Simulation summary

| crystal | symmetry | case | observed | method | remark | result |
|---|---|---|---|---|---|---|
| rhombohedral Y2CrN | #166 | +3% biaxial strain in the (0001) plane | - | DFT (PBEsol) | - | lowest ω_opt(Γ) (< 0 if imaginary) 109.9 cm⁻¹ |
| rhombohedral diiron trioxide | #167 | - | highest zone-centre phonon = 610 cm⁻¹ (corundum-type alpha, powder, Raman spectroscopy) | PET-OMat-S (machine-learned potential) | without LO-TO splitting | highest Γ-point phonon frequency 634 cm⁻¹ |
| HfNb2 | P-6m2 | - | - | DFT (LDA) | - | average DOS within approximately ±0.2 eV of the Fermi level 1.251 states/eV per atom; mean Fermi speed 3.192 10⁵ m/s |
| tetragonal B2NP | #122 | - | - | AFQMC | - | atomization energy per atom 5.580 eV/atom |
| ThIn2F6 | P-62m | - | - | DFT (r2SCAN) | - | CBM effective mass 0.55 m_0 |
| monoclinic Zr2TiS3H3I3 | #8 | - | - | r2SCAN+D3(BJ) | - | ρ_calc 5.199 g/cm3; mean distance to the closest neighbouring atom 2.346 Å; a 6.203 Å; b-axis length 10.74 Å; lattice parameter c 7.113 Å; β angle of the conventional unit cell 106.9 deg |
| rhombohedral Ba2NF | #166 | - | - | DFT (r2SCAN) | - | V/N 23 Å³/atom |
| hexagonal Ti4AuAsN2 | #187 | - | - | DFT (r2SCAN) | - | average DOS within approximately ±0.2 eV of the Fermi level 0.429 states/eV per atom |
| rhombohedral MgCdSeTe | #160 | - | - | DFT (r2SCAN) | - | E_f -1.0 eV/atom |
| monoclinic Be2ZnCdSe4 | #6 | - | - | DFT (r2SCAN) | - | E_f -0.8 eV/atom |
| tetragonal zirconium(IV) silicate | #88 | on the lattice of ZrGeO4 | - | DFT (r2SCAN) | - | mean distance to the closest neighbouring atom 1.762 Å; mean bond length between the Si site and its 4 nearest neighbours 1.674 Å |
| MgZn4O5 | R3m | - | Zn0.8Mg0.2O (alloy, Fm-3m): smallest direct gap = 4.73 eV (film, abstract says band gap) | DFT (LDA) | - | calculated minimum direct band gap 1.148 eV |
| Sr2Ca2MgCdAs2Sb2 | Cm | - | - | DFT (PBEsol) | - | reciprocal of the direction-averaged inverse hole effective mass 0.351 m_0; G_Hill 24.50 GPa; E_VRH 61.19 GPa; highest Γ-point phonon frequency of the simulation cell 270.0 cm⁻¹; alloy formation enthalpy from the Cmc21 parent compounds SrCaMgAsSb and SrCaCdAsSb 0.207 meV per atom; VRH Poisson's ratio 0.249 |
| Ti4B2PSe | P-6m2 | - | - | DFT (LDA) | - | average DOS within approximately ±0.2 eV of the Fermi level 0.570 states/eV per atom |
| orthorhombic AuPd | #59 | - | - | hybrid DFT (HSE06) | - | average DOS within approximately ±0.2 eV of the Fermi level 0.338 states/eV per atom |
| tetragonal Ag2MgZnAs2 | #115 | - | - | HSE12s | - | average DOS within approximately ±0.2 eV of the Fermi level 0.027 states/eV per atom |
| orthorhombic AuAg3 | #69 | - | - | DFT (PBEsol) | - | V/N 17 Å³/atom |
| Cs2KCdF6 | C2/m | - | - | DFT (PBEsol) | - | lowest ω_opt(Γ) (< 0 if imaginary) 12.44 cm⁻¹ |
| rhombohedral VGaF6 | #148 | +2.25% biaxial strain in the (0001) plane, other dimensions held | - | HSE12s | - | largest local spin magnetic moment μ_spin 1.680 μ_B; strain energy 1.877 meV per atom; direction-averaged in-plane stress σip (positive for tension) 1.058 GPa |
| Ca3STe2 | I4/mmm | on the lattice of Sr3STe2 | - | DFT (r2SCAN) | - | calculated bandgap 2.4 eV |
| hexagonal Ti4AsN2S | #187 | - | - | DFT (LDA) | - | average DOS within approximately ±0.2 eV of the Fermi level 0.323 states/eV per atom |
| InAl4N5 | Imm2 | - | - | DFT (PBEsol) | - | CBM effective mass 0.28 m_0 |
| 2-manganese tetraphosphide | - | -2% biaxial strain in the (010) plane | - | DFT (r2SCAN) | without LO-TO splitting | highest Γ-point phonon frequency 573 cm⁻¹ |
| tetragonal VCu3 | #139 | - | - | DFT (PBEsol) | - | average DOS within approximately ±0.4 eV of the Fermi level 0.651 states/eV per atom; highest Γ-point phonon frequency of the simulation cell 285.8 cm⁻¹ |
| CdZn3STe3 | R3m | - | - | hybrid DFT (HSE06) | - | CBM effective mass 0.13 m_0 |
| triclinic Al5Ga3O12 | #1 | - | - | r2SCAN+D4 | - | highest Γ-point phonon frequency of the simulation cell 791.8 cm⁻¹; alloy formation enthalpy from the Pbcn parent compounds Ga2O3 and Al2O3 1.608 meV per atom |
| monoclinic RbTl2TaO4 | #8 | - | - | DFT (r2SCAN) | - | V/N 22 Å³/atom |
| monoclinic dilead trioxide | #14 | at 8 GPa | - | DFT (r2SCAN) | - | lowest ω_opt(Γ) (< 0 if imaginary) 46.77 cm⁻¹; ε∞ (isotropic average) 6.746; orientationally averaged refractive index in the long-wavelength limit 2.597 |
| CaS2O6 | R3 | - | - | PBEsol+D3(BJ) | - | calculated minimum direct band gap 5.692 eV |
| tetragonal SnGe3Si6 | #119 | -2% uniaxial strain along [110] | - | GFN1-xTB (tight binding) | without LO-TO splitting | highest Γ-point phonon frequency 466 cm⁻¹ |
| tetragonal Ni4Se3O | #121 | - | - | r2SCAN+rVV10 | doubtful: the cell and its end members may not have kept one structure | alloy formation enthalpy from the P42/mmc parent compounds NiO and NiSe 144.2 meV per atom |
| rhombohedral MgPb4S5 | #166 | - | - | MS1 | doubtful: it includes the strain energy of another functional's geometry | E_f -0.7 eV/atom |